Ba₃In₂O₅Te (space group P4/mmm) was studied in r²SCAN, where its cell volume per atom equals 20 Å³/atom.
Within r²SCAN, benitoite (BaTiSi₃O₉) is found to have a cell volume per atom of 13 Å³/atom. In the lab, it shows a volume of 13.31 Å³/atom (diffraction).
Within r²SCAN, α-AgSbS₂ (space group C2/c) is found to have a cell volume per atom of 24 Å³/atom. Experimentally, it has a volume of 23.17 Å³/atom (diffraction).
Within r²SCAN, LiCdBO₃ (space group P1̄) is found to have a cell volume per atom of 11 Å³/atom. In the lab, it shows a volume of 10.99 Å³/atom (diffraction).
Within r2SCAN+rVV10, NaZr2AsTe2 (space group R-3m) is found to have a cell volume per atom of 25 Å³/atom.
V₃CAs (space group Cmcm) was studied in r²SCAN, where its cell volume per atom equals 12 Å³/atom. When it is measured, the volume is 12.21 Å³/atom (diffraction).
Within r²SCAN, RbVO₂(SO₄)·3H₂O (space group P2₁) is found to have a cell volume per atom of 11 Å³/atom.
Within r²SCAN, Ba₂GdNbO₆ (space group I4/m) is found to have a cell volume per atom of 15 Å³/atom. Experiment gives Ba2GdNbO6 (I4/m) a volume of 15.33 Å³/atom (diffraction).
Within r2SCAN+rVV10, Pb₃SnTe₄ (space group Pmn2₁) is found to have a cell volume per atom of 40 Å³/atom.
MgCd₂S₃ (space group Cmc2₁) was studied in r²SCAN, where its cell volume per atom equals 24 Å³/atom.
Within r²SCAN, Na2BaMg(PO4)2 (space group P-3) is found to have a cell volume per atom of 12 Å³/atom. As measured, Na2BaMg(PO4)2 (P-3) has a volume of 12.17 Å³/atom (diffraction).
Within r²SCAN, Cs₃Mo₂O₆F₃ (space group P6₃/mmc) is found to have a cell volume per atom of 19 Å³/atom. Experiment gives it a volume of 19.06 Å³/atom (diffraction).
Within r²SCAN, SrCaAl₂Si₂N₆ (space group P1) is found to have a cell volume per atom of 12 Å³/atom.
Within r²SCAN, ThAgPO (space group P4/nmm) is found to have a cell volume per atom of 17 Å³/atom.
Within r²SCAN, Sr₄Sn₄O₁₁ (space group P1) is found to have a cell volume per atom of 14 Å³/atom.
Within r²SCAN, Na₂PtS₂ (space group Cmc2₁) is found to have a cell volume per atom of 20 Å³/atom.